Within LDA, Li3Ga [Fm-3m] is found to have a frequency of the lowest Γ-point optical mode (negative values denote imaginary frequencies) of 214.2 1/cm. Within PET-OMat-S (machine-learned potential), InAl2N3 [#119] is found to have a frequency of the lowest Γ-point optical mode (negative values denote imaginary frequencies) of 157.4 1/cm, a directionally averaged lattice thermal conductivity κ_L at 300 K of 82.08 W/m·K, a κ_L (⊥ c, 300 K) of 99.67 W/m·K and an isotopically pure lattice thermal conductivity κ_pure at 300 K, averaged over x, y and z of 82.57 W/m·K. Within PBEsol, Cs3SO4Br [P-43m] is found to have a frequency of the lowest Γ-point optical mode (negative values denote imaginary frequencies) of -45.43 1/cm, an average high-frequency dielectric constant of 2.403, a static refractive index n(0) averaged over directions of 1.550 and an extraordinary minus ordinary refractive index of 0.000. Within PBEsol, Y4Se5S [P-1] is found to have a frequency of the lowest Γ-point optical mode (negative values denote imaginary frequencies) of 62.44 1/cm, an average high-frequency dielectric constant of 7.790 and a static refractive index n(0) averaged over directions of 2.791. Within LDA, C15 NbCr2 [Fd-3m] is found to have a frequency of the lowest Γ-point optical mode (negative values denote imaginary frequencies) of 197.1 1/cm. Within HSEsol+SOC, NiAs-type PtSn is found to have a frequency of the lowest Γ-point optical mode (negative values denote imaginary frequencies) of 81.61 1/cm. Within LDA, SiGe4C [P3m1] (+2.25% uniaxial strain along [1-100], other dimensions held) is found to have a frequency of the lowest Γ-point optical mode (negative values denote imaginary frequencies) of 68.55 1/cm. Measurements on unstrained BaO (Fm-3m) find a thermal conductivity of 3 W/(m K) (ceramic, 298 K), a thermal conductivity of 3 W/(m K) (300 K, experimental value quoted from Landolt-Börnstein) and a thermal conductivity of 2.3 W/(m K) (300 K). Within PET-OMAD-S+D3(BJ) (machine-learned potential), B8 barium oxide (+2% biaxial strain parallel to (10-10)) is found to have a frequency of the lowest Γ-point optical mode (negative values denote imaginary frequencies) of 81.38 1/cm, a directionally averaged lattice thermal conductivity κ_L at 300 K of 4.124 W/m·K, a κ_L (⊥ c, 300 K) of 3.578 W/m·K, a c-axis lattice thermal conductivity at 300 K of 5.218 W/m·K and an isotopically pure lattice thermal conductivity κ_pure at 300 K, averaged over x, y and z of 4.132 W/m·K. Within BEEF-vdW, MoCo [P4/mmm] (-1% biaxial strain in the (001) plane) is found to have a frequency of the lowest Γ-point optical mode (negative values denote imaginary frequencies) of 174.9 1/cm. Within PET-MAD-S 1.6 (machine-learned potential), In3Al3P5Sb [P3m1] is found to have a frequency of the lowest Γ-point optical mode (negative values denote imaginary frequencies) of 31.27 1/cm. Within PBEsol, In2SSe2 [#8] is found to have a frequency of the lowest Γ-point optical mode (negative values denote imaginary frequencies) of 22.18 1/cm. GePb3C3Sn [#25] was studied in rVV10, where its frequency of the lowest Γ-point optical mode (negative values denote imaginary frequencies) equals 37.56 1/cm. Within PET-MAD-S 1.6 (machine-learned potential), Ca4SeS2Te [Pmmm] is found to have a frequency of the lowest Γ-point optical mode (negative values denote imaginary frequencies) of 77.85 1/cm. Within HSE06, TaPd2 [#71] (+1.2% biaxial strain parallel to (001)) is found to have a frequency of the lowest Γ-point optical mode (negative values denote imaginary frequencies) of 116.4 1/cm. HfAl2Mn3 [#123] (shear strain of +3.6% between the [100] and [001] directions) was studied in MACE-MPA-0 (machine-learned potential), where its frequency of the lowest Γ-point optical mode (negative values denote imaginary frequencies) equals 106.6 1/cm. ZnAl2SnO6 [R3] was studied in rigid-ion Morse (force field), where its frequency of the lowest Γ-point optical mode (negative values denote imaginary frequencies) equals 175.8 1/cm.